Calculated properties

Within PET-OMAD-S (machine-learned potential), VNbC2 (space group No. 174) is found to have an enthalpy of formation of -0.05 eV per atom.

A V_Ga^{0} center in InGaO3 (space group No. 148) (40-atom cell, μi = μi(pure element)) was studied in MACE-MPA-0+D3(BJ) (machine-learned potential), where its energy of formation equals 8.95 eV.

Within r2SCAN, Ga2AlN3 (space group No. 44) is found to have a calculated Eg^dir of 2.878 eV. Measurements on Ga2AlN3 (alloy, P63mc) find a band gap of 4.09 eV (film, photoluminescence peak).

a LaSO(1 1 0) slab (space group No. 64) (film thickness 8.0 Å) was studied in r2SCAN, where its electron affinity equals 1.61 eV.

The (11-20) surface of TaNbN (space group P3m1) (4.7 Å film) was studied in MACE-MPA-0 (machine-learned potential), where its γ_surf equals 2.38 J/m².

A H_i^{0} center in MnZrO3 (space group No. 148) (40 atoms per supercell) was studied in PBEsol, where its largest host-atom relaxation distance equals 0.663 Å.

Within PBE, a hcp aluminum(11-20) slab (film thickness 4.3 Å) is found to have a γ_surf of 0.95 J/m². In the lab, Al (fcc, Fm-3m) shows a mean surface energy of 1.14 J/m².

The (1 1 0) surface of NaNO2 (sodium nitrite) (space group No. 44) (film thickness 15.2 Å) was studied in PBEsol, where its electron affinity equals 3.33 eV.

A Li_Mg center in MgLaGa (space group No. 157) (substitution level 1/9) was studied in r2SCAN, where its electronic DOS in a window of about ±0.4 eV centered on the Fermi energy equals 0.421 states/eV per atom.

Within PET-OMat-S+D3(BJ) (machine-learned potential), CsPbBr2Cl (space group P4/mmm) is found to have a polycrystalline shear modulus in the Voigt-Reuss-Hill approximation of 9.22 GPa, an isotropic Young's modulus in the Voigt–Reuss–Hill (VRH) scheme of 24.22 GPa and a highest zone-center phonon frequency of the computed cell of 129.9 cm^-1.

Within rev-vdW-DF2, an I_S center in Sn2PtSSe5 (space group No. 156) (substitution level 1/4) is found to have an energy of substitution of 0.17 eV.

A V_As^{0} center (site 3 of 4) in In5PAs4 (space group No. 8) (30-atom cell, μi = μi(pure element)) was studied in PET-OMat-S (machine-learned potential), where its energy of formation equals 2.11 eV.